Computed values

Q: What does r2SCAN+rVV10 give for PtS2 (Pbca)?
A: The calculated band gap is 1.18 eV.
Experimentally, PtS2 (P-3m1) has a band gap of 0.95 eV (layer-type structure).

Task: estimate the PBE0 result for K2MgC2O6 (Cm, No. 8).
Answer: calculated band gap 6.79 eV

Task: estimate the hybrid DFT (HSE06) result for ReLiO4 (Cmcm, No. 63).
Answer: calculated band gap 5.47 eV

Task: estimate the DFT (r2SCAN) result for Ca2LaTl (P4/mmm).
Answer: calculated band gap 0.00 eV

Q: What does hybrid DFT (HSE06) give for ZnCs2SiS4 (C2, No. 5)?
A: The calculated band gap is 4.65 eV.

Q: What does DFT (r2SCAN) give for AuGaTe2 (Ibam)?
A: The calculated band gap is 0.40 eV.

Task: estimate the hybrid DFT (HSE06) result for AgMgYP2 (P3m1, No. 156).
Answer: calculated band gap 1.25 eV

Q: What does hybrid DFT (HSE06) give for Bi4GeS7 (P-3m1)?
A: The calculated band gap is 1.31 eV.

Q: What does an optimally tuned hybrid with spin-orbit coupling give for CuBS2 (I-42d, No. 122)?
A: The calculated band gap is 2.88 eV.
In the lab, it shows a band gap of 3.61 eV (powder, UV-Vis diffuse reflectance).

Task: estimate the PBE0 result for AlTl3F6 (C2/m, No. 12).
Answer: calculated band gap 5.73 eV

Q: What does hybrid DFT (HSE06) give for InTlRb2Te4 (I-4, No. 82)?
A: The calculated band gap is 1.30 eV.

Task: estimate the hybrid DFT (HSE06) result for BiAgS2 (R-3m, No. 166).
Answer: calculated band gap 1.08 eV
Experimentally, BiAgS2 (cubic distorted rocksalt, Fm-3m) has an optical gap of 0.9 eV (bulk).